First-principles data

1. TiWO₅ [Pm]: r²SCAN0 computed band gap 3.42 eV
2. ordered In₀.₅Ga₀.₅Se [P6̄m2]: LDA+SOC computed smallest direct gap 0.351 eV
3. In₃Ga₃As₄Sb₂ [P3m1]: PET-OMat-S (machine-learned potential) elastic constant C44 22.94 GPa
4. ordered TaSi₀.₅Ge₀.₅ [Pmm2], ε_[010] = +1.5%, uniaxial: DFT-r2SCAN volume 16.3 Å³ per atom
5. Ta3Mo2CrN6 [P3m1]: LAK density of states within about 0.4 eV of the Fermi level 0.420 states/eV per atom
6. ZrAg [P4/nmm], in the TiAg lattice: r²SCAN+SOC (remark: doubtful) density of states within about 0.2 eV of the Fermi level 0.529 states/eV per atom, mean Fermi velocity 4.267 10⁵ m/s
7. WTiV₂O₈ [P2/m], pressurized to 8 GPa: DFT-PBE density of states within about 0.4 eV of the Fermi level 0.456 states/eV per atom, spin polarisation near the Fermi level 74.33 %, largest spin moment on one atom 1.337 μB
8. Pt₆GaPb [P4/mmm], (100) plane strained biaxially by +1%: DFT-r2SCAN density of states within about 0.2 eV of the Fermi level 0.488 states/eV per atom, energy relative to the unstrained cell 1.973 meV/atom, mean in-plane stress, positive in tension 1.867 GPa
9. FePtGeSi [P2₁]: DFT-PBE (remark: doubtful) mean distance from the Pt site to its 13 nearest neighbours 2.756 Å
10. ordered Si₀.₅Ge₀.₅ [R3m]: DFT-PBEsol volume 21.3 Å³ per atom
11. SrLi₄CTe [R3m], pressurized to 6 GPa: PET-OMat-S (machine-learned potential) lowest optical phonon at the zone centre (negative if imaginary) 82.47 cm⁻¹
12. ordered Cd₀.₅Hg₀.₅Se [P3m1], ε_[11̄00] = -2.4%, uniaxial: DFT-HSE06 (remark: doubtful: the gap is so narrow that the bands may be crossed or inverted) computed smallest direct gap 0.102 eV
13. 8H-ZnS [P63mc], -1% uniaxial strain along [0001]: DFT-r2SCAN energy relative to the unstrained cell 0.868 meV/atom, uniaxial stress, positive in tension -1.336 GPa
14. Co₂MnTi [Fm3̄m]: DFT-PBEsol magnetic moment 1.22 μB per atom
15. Ca3PBi [P-6m2]: DFT-r2SCAN computed band gap 0.58 eV
16. rock-salt LaN [Fm-3m]: PET-OMAD-S (machine-learned potential) (remark: without LO-TO splitting) highest zone-center phonon 77 cm⁻¹
17. AlBN₂ [R3m], (0001) plane strained biaxially by -2%: DFT-PBE electron effective mass 0.43 electron masses
18. ZrSiN₂O [P2₁]: LDA+U volume 15.3 Å³ per atom
19. PbSi2C2Sn [P3m1], +0.75% biaxial strain in the (0001) plane: rev-vdW-DF2 computed band gap 0.00 eV
20. PbMg₃S₄ [R3m]: DFT-PBE electron effective mass 0.78 electron masses
21. PbPdS₂ [Imma]: PBE+rVV10L computed band gap 0.16 eV
22. CoNi₃GeSi₃ [Pm], sheared by +2.25% between the [100] and [010] axes: DFT-PBEsol mean distance to the nearest neighbour 2.265 Å, shortest distance from Si to its first shell of neighbours 2.246 Å, longest distance from Si to its first shell of neighbours 2.676 Å
23. CaCu5-type lanthanum pentanickel [P6/mmm], pressurized to 8 GPa: DFT-PBEsol lattice constant a 4.842 Å, lattice constant c 3.868 Å, density 9.142 g/cm³, mean distance to the nearest neighbour 2.455 Å, shortest distance from La to its first shell of neighbours 2.795 Å, longest distance from La to its first shell of neighbours 3.099 Å; vs lab value: LaNi5 (P6/mmm) at ambient pressure: a = 5.013, c = 3.984 Å, density 8.3 g/cm³ (298 K, as-cast)
24. Si₂GeN₄ [P2₁/m], (100) plane strained biaxially by -1.2%: PET-OMat-S (machine-learned potential) volume 11.1 Å³ per atom
25. MgFeF₄ [Cmmm]: PET-OMat-S (machine-learned potential) lowest optical phonon at the zone centre (negative if imaginary) 63.60 cm⁻¹
26. WVO₄ [Cmmm]: PW91 density of states within about 0.2 eV of the Fermi level 0.441 states/eV per atom, spin polarisation near the Fermi level 57.48 %, largest spin moment on one atom 1.563 μB
27. InAl7N8 [Pm]: PBEsol0 computed smallest direct gap 4.459 eV
28. ordered W₀.₂₅Mo₀.₇₅O₃ [Pm]: DFT-PBEsol electron effective mass 0.85 electron masses
29. KRbInAgCl₆ [F4̄3m]: r²SCANh computed smallest direct gap 2.274 eV
30. SrHfBi₂Sb₄ [P4/mmm], pressurized to 3 GPa: MACE-MPA-0 (machine-learned potential) volume 26.8 Å³ per atom
31. CsLiMoO4 [F-43m]: DFT-r2SCAN (remark: without LO-TO splitting) highest zone-center phonon 962 cm⁻¹; vs lab value: highest zone-centre phonon 925 cm⁻¹ (single crystal, stimulated Raman scattering)
32. CaPbZr2O6 [Amm2], at 8 GPa: DFT-PBEsol lattice constant a 4.073 Å, lattice constant b 7.957 Å, lattice constant c 8.019 Å, density 6.718 g/cm³, mean distance to the nearest neighbour 2.111 Å, shortest distance from Zr to its first shell of neighbours 2.002 Å